First-principles data

compound  space group  case  theory  remark  ω_max(Γ) [cm⁻¹]  measured
trigonal RuPbTeO6  P312, no. 149  under 5 GPa pressure  MACE-MPA-0 (machine-learned potential)  without LO-TO splitting  592  -
rhombohedral AlB3N3As  R3m, no. 160  -  GFN1-xTB (tight binding)  without LO-TO splitting  1068  -
cubic Mn-Ga compound MnGa  P213, no. 198  keeping the MnSi lattice  GGA-PBEsol  without LO-TO splitting  391  -
hexagonal Mn-Cu-Ga compound MnCuGa  P63/mmc, no. 194  ε_biax = +2.4% in the (11-20) plane  GGA-PBEsol  without LO-TO splitting  265  -
Ag8CuNi  Cmmm  +3% biaxial strain in the (001) plane  GGA-PBEsol  without LO-TO splitting  204  -
rhombohedral W-Ag compound WAg5  R32, no. 155  -  EAM (force field)  without LO-TO splitting  174  -
tetragonal Zr-Ag-Ga compound ZrAg5Ga  P4/mmm, no. 123  -  SevenNet-0 (machine-learned potential)  without LO-TO splitting  175  -
L12 CrPt3  Pm-3m  +1.5% biaxial strain in the (001) plane, other dimensions held  BEEF-vdW  without LO-TO splitting  178  -
rhombohedral Al5N2P2As  R3m, no. 160  -3% [1-100] uniaxial strain  PET-OMat-S (machine-learned potential)  without LO-TO splitting  690  -
monoclinic In4BAs2PSb2  Cm, no. 8  ε_biax = -0.8% in the (001) plane  r²SCAN  without LO-TO splitting  572  -
trigonal magnesium cadmium sulfide MgCdS2  P3m1, no. 156  -3% [1-100] uniaxial strain  r²SCAN  without LO-TO splitting  338  -
hexagonal tantalum vanadium germanide TaVGe  P-62m, no. 189  -  GGA-PBEsol  without LO-TO splitting  348  -
monoclinic copper magnesium indium selenide Cu2MgIn2Se5  Cm, no. 8  -  MACE-MPA-0+D3(BJ) (machine-learned potential)  without LO-TO splitting  299  -
Sc5Ni3  P4/mmm  -  HSE  without LO-TO splitting  240  -
cubic cesium silver iridium chloride Cs2AgIrCl6  Fm-3m, no. 225  -  MACE-MPA-0 (machine-learned potential)  without LO-TO splitting  288  -
rhombohedral B5N2As2Sb  R3m, no. 160  -  GFN1-xTB (tight binding)  without LO-TO splitting  923  -
Rb3Ag2AuCl6  C2/m  -  GGA-PBEsol  without LO-TO splitting  348  -
cubic Zr-Cu-In compound Zr6CuIn  Pm-3, no. 200  -  GGA-PBEsol  without LO-TO splitting  244  -
trigonal La2CCl2  P-3m1, no. 164  keeping the Gd2CCl2 lattice  HSE06+D3(BJ)  without LO-TO splitting  527  -
monoclinic calcium molybdenum oxide Ca2MoO5  C2, no. 5  under 3 GPa pressure  r²SCAN  without LO-TO splitting  823  -
orthorhombic sodium palladium selenide Na2Pd3Se4  Fmmm, no. 69  -  GGA-PBEsol  without LO-TO splitting  265  -
cubic cadmium copper silicide CdCuSi  F-43m, no. 216  -  SevenNet-l3i5 (machine-learned potential)  without LO-TO splitting  238  -
orthorhombic AgYSSe  Cmm2, no. 35  +2.25% [010] uniaxial strain  GGA-PBEsol  without LO-TO splitting  305  -
rhombohedral HgCd3S2Se2  R3m, no. 160  ε_biax = +2% in the (10-10) plane  GGA-PBEsol  without LO-TO splitting  275  -
rhombohedral chromium nitride Cr3N2  R-3m, no. 166  -0.8% [1-100] uniaxial strain  r²SCAN  without LO-TO splitting  635  -
tetragonal ZnY2GeN4  I-4, no. 82  -  HSE  without LO-TO splitting  694  -
trigonal silver iridium sulfide AgIrS2  P-3m1, no. 164  -  rev-vdW-DF2  without LO-TO splitting  323  -
MnCo2Ge  Fm-3m  -  HSE  without LO-TO splitting  279  -
beta-InSe  P63/mmc  -  HSE06+D3  without LO-TO splitting  230  highest zone-centre phonon 226.7 cm⁻¹ (single crystal, Raman)
orthorhombic lead(II) oxide  Pnma, no. 62  biaxially strained by -3% in the (100) plane, cell otherwise fixed  rVV10  without LO-TO splitting  473  -
tetragonal hafnium vanadium palladium silicide HfVPd2Si4  P4/mmm, no. 123  -  HSE  without LO-TO splitting  351  -
monoclinic iridium silver telluride IrAgTe4  P2/m, no. 10  under 1 GPa pressure  HSE  without LO-TO splitting  194  -